{"formula": "Au4In3Sb", "sg": "Pmm2", "xc": "PET-OMat-S (machine-learned potential)", "remark": "doubtful: it relaxed to a cell whose proportions differ from the given one's by over 8%", "volume per atom [Å3/atom]": 22.2}
{"formula": "K2LiRhH6", "sg": "Fm-3m", "xc": "PBEsol", "volume per atom [Å3/atom]": 11.6}
{"formula": "Hf4Ti2SiGe3", "sg": "Amm2", "xc": "r2SCAN", "volume per atom [Å3/atom]": 17.7}
{"formula": "Sn4TeSe3", "sg": "Pm-3m", "xc": "mBEEF", "volume per atom [Å3/atom]": 28.2}
{"formula": "InGaTeS", "sg": "Ima2", "xc": "B3PW91", "volume per atom [Å3/atom]": 28.1}
{"formula": "Ti3MnO8", "sg": "Cm", "xc": "r2SCAN0", "volume per atom [Å3/atom]": 11.3}
{"formula": "NbRu2Zn", "sg": "Immm", "xc": "r2SCAN", "volume per atom [Å3/atom]": 14.5}
{"formula": "SrGaSiH", "sg": "P3m1", "xc": "PBEsol", "volume per atom [Å3/atom]": 18.3, "measured": "volume = 19.00 Å³/atom (diffraction)"}
{"formula": "Pt4S3Se5", "sg": "Pm", "xc": "r2SCAN+D3(BJ)", "volume per atom [Å3/atom]": 20.2}
{"formula": "HgZnSeTe", "sg": "Pmn21", "xc": "PBEsol", "volume per atom [Å3/atom]": 27.9}
{"formula": "In2TeS", "sg": "Cm", "xc": "rev-vdW-DF2", "volume per atom [Å3/atom]": 31.4}
{"formula": "Ba3SiS5", "sg": "P-43m", "xc": "HSE06", "volume per atom [Å3/atom]": 31.2, "measured": "Ba3SiS5 (Pnma): volume = 27.44 Å³/atom (diffraction)"}